{"formula": "Fe2CoNi", "sg": "Pmmm, no. 47", "case": "(110) surface plane, 8.1 Å film", "xc": "SevenNet-l3i5 (machine-learned potential)", "E_surf [J m-2]": 1.86}
{"formula": "SnSO4", "sg": "Pnma, no. 62", "case": "free-standing 2D crystal, 2 layers", "xc": "LDA", "IP [eV]": 8.03}
{"formula": "Ga2Al2P3As", "sg": "Cm", "case": "(010) surface, 9.8 Å film", "xc": "PBEsol", "theoretical bandgap energy [eV]": 0.94}
{"formula": "Ta2NbSi6", "sg": "C222, no. 21", "case": "(001) surface plane, 6.6 Å film", "xc": "PBEsol", "electron work function [eV]": 4.27}
{"formula": "TaGe2", "sg": "P6222, no. 180", "case": "(0001) surface plane, 4.5 Å film", "xc": "SevenNet-l3i5 (machine-learned potential)", "E_surf [J m-2]": 1.31}
{"formula": "ordered In0.6Ga0.4P", "sg": "I-4m2, no. 119", "xc": "PET-OMAD-S (machine-learned potential)", "volume per atom [Å3/atom]": 23.2}
{"formula": "MgO", "sg": "Fm-3m, no. 225", "case": "(110) surface plane, 9.0 Å film", "xc": "PBEsol", "EA [eV]": 2.79, "experiment": "MgO (Fm-3m): electron affinity 1.2 eV"}
{"formula": "HfZr2N3", "sg": "P-3m1, no. 164", "xc": "PBE", "lattice constant a [Å]": 3.178, "unit-cell edge length c [Å]": 16.44}
{"formula": "VPt3", "sg": "Pm-3m", "case": "(111) surface, 4.5 Å film", "xc": "LDA (VWN)", "remark": "doubtful: it includes the strain energy of another functional's geometry", "E_surf [J m-2]": 2.13}
{"formula": "ordered SnSe1.25S0.75", "sg": "Cm, no. 8", "case": "neutral S_Sn (next to 1 S and 5 Se), 24-atom cell, from the pure elements", "xc": "r2SCAN", "ΔEf [eV]": 2.78}
{"formula": "α-CaF2", "xc": "LDA", "theoretical width of the largest electronic gap close to EF [eV]": 7.333, "theoretical highest occupied to lowest unoccupied eigenvalue gap [eV]": 7.333, "experiment": "band gap 12.1 eV"}
{"formula": "YGa2", "case": "(11-20)-oriented film, about 13 Å thick, with Li for the outermost Ga", "xc": "r2SCAN", "electron work function [eV]": 3.68}
{"formula": "Ti2CN", "sg": "R-3m, no. 166", "case": "(11-20) surface plane, 7.6 Å film", "xc": "PBE", "electron work function [eV]": 3.64}
{"formula": "Ta8Co3Ni", "sg": "P422, no. 89", "xc": "PET-OMat-S (machine-learned potential)", "bulk modulus [GPa]": 210}
{"formula": "3R-NbS2", "sg": "R3m, no. 160", "case": "free-standing 2D crystal, 4 layers", "xc": "LDA", "theoretical bandgap energy [eV]": 0.00, "experiment": "bulk NbS2 (P63/mmc): band gap 0 eV (a metal, no gap)"}
{"formula": "Ti4C3N", "sg": "R-3m", "case": "(11-20) surface, 4.6 Å film", "xc": "r2SCAN", "electronic DOS in a window of about ±0.2 eV centered on the Fermi energy [states/eV per atom]": 0.444}
{"formula": "CoCuAl2", "sg": "P4/mmm, no. 123", "xc": "PBE", "electronic DOS in a window of about ±0.4 eV centered on the Fermi energy [states/eV per atom]": 0.443}
{"formula": "ZrCoNiSi2", "sg": "I-4m2", "case": "Sc substituting for Zr, 1 in 5", "xc": "PBEsol", "lattice constant a [Å]": 3.715, "unit-cell edge length c [Å]": 9.653, "mean dopant–neighbour distance over the 16 closest atoms [Å]": 2.959, "ΔV/V (per-atom volumes) [%]": 0.116}
{"formula": "Mg3SSeTe", "sg": "P3m1, no. 156", "case": "(11-20) surface plane, 10.6 Å film", "xc": "PBEsol", "EA [eV]": 3.45}
{"formula": "ThCu2", "sg": "P6/mmm", "case": "(10-11) surface, 10.1 Å film", "xc": "PET-MAD-S 1.6 (machine-learned potential)", "E_surf [J m-2]": 1.22}
{"formula": "ordered GeS0.75Se1.25", "sg": "C2, no. 5", "case": "(100) surface plane, 10.2 Å film", "xc": "PBEsol", "EA [eV]": 4.32}
{"formula": "PdNi7Ge4Si4", "sg": "Pm, no. 6", "case": "Pb_Ge (next to 6 Ni and 2 Si), 25% Pb", "xc": "r2SCAN", "electronic DOS in a window of about ±0.4 eV centered on the Fermi energy [states/eV per atom]": 0.320}
{"formula": "La2FeAlO6", "sg": "R-3, no. 148", "case": "(11-20) surface plane, 8.3 Å film", "xc": "MACE-MPA-0 (machine-learned potential)", "remark": "not the ground state", "E_surf [J m-2]": 0.94}
{"formula": "ordered Hf0.5Zr0.5O2", "sg": "P21/m, no. 11", "case": "(001) surface plane, 21.4 Å film", "xc": "PBEsol", "remark": "doubtful: the cells may differ in a second way, such as a distortion that only some of them made, so their differences needn't come from the stated change", "average nearest-neighbor distance [Å]": 2.037, "extent of the slab's atomic coordinates along the surface normal [Å]": 20.45, "shortest interatomic distance [Å]": 1.983}
{"formula": "ordered Mo0.5W0.5N", "sg": "P-6m2, no. 187", "case": "neutral Vac_N (next to 6 Mo), 32-atom cell, from the pure elements", "xc": "PBEsol", "ΔEf [eV]": 0.57}
{"formula": "Li7Sn2", "sg": "Cmmm, no. 65", "xc": "PBE", "ΔEf [eV atom⁻¹]": -0.38, "experiment": "formation enthalpy -366.3 kJ/mol (powder, 298 K)"}
{"formula": "In3Ga3Al2N8", "sg": "Cm", "case": "neutral In vacancy (site 3 of 3), 32-atom cell", "xc": "r2SCAN+D3(BJ)-ATM", "theoretical highest occupied to lowest unoccupied eigenvalue gap [eV]": 0.464}
{"formula": "ordered Hf0.5Ti0.5C", "sg": "R-3m, no. 166", "case": "(11-20) surface plane, 4.7 Å film", "xc": "LDA", "electron work function [eV]": 4.06}
{"formula": "Mo2Te3S", "sg": "Cm", "case": "sheet, 1 layer", "xc": "HSE06@PBE", "remark": "doubtful", "IP [eV]": 5.37}
{"formula": "3R-TaSe2", "case": "free-standing 2D crystal, 2 layers", "xc": "PBE+D3(BJ)", "cleaving energy [J m-2]": 0.59}
{"formula": "Zn3S2Se", "sg": "Cc, no. 9", "xc": "HSE06@PBE", "theoretical bandgap energy [eV]": 3.21}
{"formula": "Cd6SeSTe4", "sg": "Cm, no. 8", "xc": "r2SCAN", "ΔEf [eV atom⁻¹]": -0.61}